First-principles data

PBE+rVV10L gives C15 ScAl$_{2}$ a density of states within about 0.2 eV of the Fermi energy of 0.617 states/eV per atom. PBEsol gives Mg$_{2}$CdCaSe$_{4}$ (space group Cm, No. 8) a mean atomic volume of 29 A^3/atom. PBEsol predicts that YSc$_{2}$In$_{3}$N$_{6}$ (space group P3m1, No. 156) (-1% (0001) biaxial strain) has an a-axis length of 3.262 angstrom, a length of lattice vector c of 15.89 angstrom, a mass per unit volume of 6.883 g/cm³, a mean NN distance of 2.292 angstrom, a shortest Sc–neighbor distance in the first coordination shell of 2.245 angstrom and a longest Sc–X distance (X = first-shell neighbor) of 2.277 angstrom. PBE predicts that W$_{2}$MoO$_{9}$ (space group Cmmm, No. 65) (+1.5% (001) biaxial strain) has a computed direct band gap of 0.902 eV. PW91 gives defect chalcopyrite cadmium gallium telluride (+2% biaxial strain in (100), no Poisson relaxation) an electron effective mass of 0.11 m₀. rev-vdW-DF2 predicts that W4S7Se (space group Pm) (+1% uniaxial strain along [010]) (remark: doubtful) has an electron effective mass of 0.63 m₀. PET-OMat-S (machine-learned potential) predicts that NbMoO$_{5}$ (space group Amm2, No. 38) (+1.2% (001) biaxial strain) has a mean atomic volume of 14 A^3/atom. PBE gives MoNiSi (space group F-43m, No. 216) a density of states within about 0.2 eV of the Fermi energy of 0.980 states/eV per atom, a Fermi-surface average of v$_{F}$ of 2.103 10⁵ m/s, a spin polarisation in the vicinity of the Fermi level of 21.81 % and a maximum atom-resolved spin moment of 0.851 μ_B. rev-vdW-DF2 gives Ge$_{2}$Ga$_{2}$Te$_{5}$ (space group P-3m1, No. 164) (+0.8% (0001) biaxial strain) an a-axis length of 4.164 angstrom, a length of lattice vector c of 16.36 angstrom, a mass per unit volume of 6.238 g/cm³, a mean NN distance of 2.852 angstrom, a shortest Ge–neighbor distance in the first coordination shell of 2.911 angstrom and a longest Ge–X distance (X = first-shell neighbor) of 2.981 angstrom. r²SCAN predicts that TiTaO4 (space group Cmmm) has a density of states within about 0.2 eV of the Fermi energy of 0.449 states/eV per atom, a spin polarisation in the vicinity of the Fermi level of 71.42 % and a maximum atom-resolved spin moment of 0.451 μ_B. HSE06@PBE gives SnTeO4 (space group Cmmm) a computed direct band gap of 2.640 eV. PBEsol predicts that ScTaFe$_{2}$ (space group Fm-3m, No. 225) (in the unit cell of TiTaFe$_{2}$) has a mean NN distance of 2.575 angstrom and an avg. NN distance at the Sc site (8 neighbors) of 2.575 angstrom. PBEsol+D3(BJ) gives Sn$_{6}$PbSi$_{3}$ (space group Cm, No. 8) (uniaxial ε_[100] = -4.5%, ε$_{⊥}$ = 0) a computed E$_{gap}$ of 0.0 eV. PBE predicts that Sc$_{2}$GaAlO$_{6}$ (space group Cm, No. 8) has an electron effective mass of 0.60 m₀. PBE+D3(BJ) gives W$_{3}$MoS$_{6}$Se$_{2}$ (space group Imm2, No. 44) a longest S–X distance (X = first-shell neighbor) of 2.412 angstrom. revPBE predicts that normal spinel cobalt gallate has a maximum atom-resolved spin moment of 2.616 μ_B. PBEsol gives In2GaSbAs4 (space group I-4) a mass per unit volume of 5.290 g/cm³, a mean NN distance of 2.569 angstrom, an a-axis length of 6.056 angstrom, a length of lattice vector c of 12.34 angstrom and an avg. NN distance at the Sb site (4 neighbors) of 2.772 angstrom. PBEsol gives indium monoantimonide (space group P4/mmm, No. 123) a mean atomic volume of 28 A^3/atom. When InSb (F-43m) is measured, the volume is 33.98 Å³/atom (diffraction). HSE06@PBE predicts that WMoO$_{6}$ (space group Amm2, No. 38) (at a pressure of 1.5 GPa) has a computed E$_{gap}$ of 3.0 eV. revTPSS gives K$_{3}$NbO$_{8}$ (space group I-42m, No. 121) a computed direct band gap of 3.157 eV. PBE gives dipalladium silicide (space group I4/mmm, No. 139) a density of states within about 0.2 eV of the Fermi energy of 0.425 states/eV per atom, a Fermi-surface average of v$_{F}$ of 7.076 10⁵ m/s, a shear modulus (VRH average) of 40.64 GPa, a polycrystalline Young's modulus (Hill) of 112.4 GPa, an elastic modulus C$_{11}$ of 204.7 GPa and an elastic modulus C$_{12}$ of 143.4 GPa. PBEsol predicts that TiIn (space group Pm-3m) (remark: doubtful) has a net spin moment of 0.0 μB per atom. PBEsol predicts that Nb$_{2}$CoCuSn$_{2}$ (space group P3m1, No. 156) has a mass per unit volume of 9.197 g/cm³, a mean NN distance of 2.610 angstrom, an a-axis length of 4.349 angstrom, a length of lattice vector c of 6.016 angstrom and a mean first-shell distance ⟨R⟩ for the Nb site of 2.916 angstrom. HSE06@PBE gives HfZrSi$_{2}$O$_{8}$ (space group I-4m2, No. 119) (+2% (110) biaxial strain) a computed E$_{gap}$ of 6.8 eV.